Computed values

* Mg3ZnO4 (Pm-3m), -3% biaxial strain in the (001) plane: PBEsol+D3(BJ) volume 9 Å3/atom
* NaLi2Sb (Fm-3m): r²SCAN me* 0.28 m_0
* Mg2FeBr6 (Fm-3m): SevenNet-0 (machine-learned potential) volume 25 Å3/atom
* NaCl-type tin arsenide, pressurized to 3 GPa: PET-MAD-S 1.6 (machine-learned potential) volume 23 Å3/atom
* YGaN2 (P-4m2), -2% equibiaxial strain in (001): GGA-PBEsol bulk modulus K 147 GPa
* CdBeSSe (R3m): GGA-PBEsol volume 21 Å3/atom
* rock-salt magnesium oxide, pressurized to 3 GPa: GGA-PBEsol Hill shear modulus 131.8 GPa, Hill-averaged Young's modulus 314.2 GPa, single-crystal elastic constant C11 318.9 GPa, single-crystal elastic constant C12 95.18 GPa, single-crystal elastic constant C44 147.2 GPa [observed: MgO (Fm-3m) at ambient pressure: shear modulus = 131 GPa, Young's modulus = 310 GPa (ceramic, 298 K), C11 = 297.08 GPa (single crystal, 298 K), C44 = 156.13 GPa (single crystal, 298 K); MgO (rock salt, Fm-3m) at ambient pressure: C12 = 95.1 GPa (single crystal, 300 K, Brillouin light scattering with XRD)]
* HfZr2N3 (P-3m1): LDA+SOC density of electronic states g(E) within roughly 0.2 eV on either side of the Fermi level 0.307 states/eV per atom
* Cu3VSe4 (P-43m), on the lattice of Cu3NbSe4: GGA-PBEsol me* 1.50 m_0
* TiTaGe2 (R-3m): GGA-PBEsol (remark: without LO-TO splitting) highest Γ-point phonon frequency 286 cm⁻¹
* CdMgSSe (R3m): PW91 hole effective mass (harmonic mean over directions) 0.409 m_0
* half-Heusler HfPtGe (F-43m), +2% equibiaxial strain in (110): MACE-MPA-0 (machine-learned potential) volume 20 Å3/atom
* KSnP (P63/mmc): PBEsol+D3 volume 30 Å3/atom
* AlB2-type MgB2 (P6/mmm), -1% uniaxial strain along [11-20]: GGA-PBEsol electron-phonon coupling strength λ 0.591, electronic MFP λe (T = 300 K) 19.70 nm [observed: unstrained MgB2 (P6/mmm): electron–phonon coupling constant = 0.9 (by McMillan's formula, from measured Tc and average phonon energy, mu* = 0.1 assumed)]
* TiWN2 (P-6m2): GGA-PBEsol density ρ 11.04 g cm⁻³, average nearest-neighbor distance ⟨dNN⟩ 2.142 Å, a 2.846 Å, unit cell dimension c 5.570 Å, mean bond length between the W site and its 6 nearest neighbours 2.130 Å
* titanium nickel tin (F-43m), at the lattice parameters of HfNiSn: GGA-PBEsol calculated band-gap energy 0.4 eV